Simulation summary

compound  space group  system  theory  computed energy band gap [eV]  expt.
TiWN2  P4/mmm  on the lattice of TiNbN2  DFT-r2SCAN  0.00  -
ordered Ga0.6Al0.4N  R3m, No. 160  -0.75% biaxial strain in the (0001) plane  r²SCAN+rVV10  2.80  Ga0.6Al0.4N (alloy, wurtzite, P63mc): band gap 4.22 eV (film, 295 K, optical transmission)
Ag3 Cu3 N2  P-4m2, No. 115  -0.75% uniaxial strain along [110]  DFT-r2SCAN  0.61  -
ordered BaHf0.5Zr0.5O3  Fm-3m, No. 225  -  HSE06@PBE  5.20  -
arsenic(III) sulfide  -  2D sheet, +1% uniaxial strain in its plane, at right angles to a shortest lattice vector  HSE06@PBE  3.19  -
Al1 Ga2 P3  Imm2, No. 44  -  vdW-DF-C09  1.57  -
ordered In0.5Al0.5N  P3m1, No. 156  -1.5% uniaxial strain along [0001]  GW (G0W0 from PBE)  1.55  In0.5Al0.5N (alloy, wurtzite, P63mc): optical gap 2.56 eV (film, sputtered on sapphire, degenerate n-type 10^20-10^21 cm-3, Burstein-Moss shifted)
alpha-silicon nitride  -  -  DFT-PBE  4.63  optical gap 5.6 eV (powder, diffuse reflectance edge)
PbClBr  P4/nmm  -  HSE06@PBE  3.68  -
CuPt-ordered In0.5Ga0.5P  R3m, No. 160  -  DFT-PBEsol  0.49  band gap 1.8 eV (CuPt-ordered, 298 K, approximate, spontaneously ordered sample)
ordered K0.5Li0.5BiO3  R3, No. 146  on the lattice of KLiNb2O6  HSE06@PBE  1.30  -
ordered Hf0.5Zr0.5S2  I41/a, No. 88  -  PBE0@PBE  2.80  -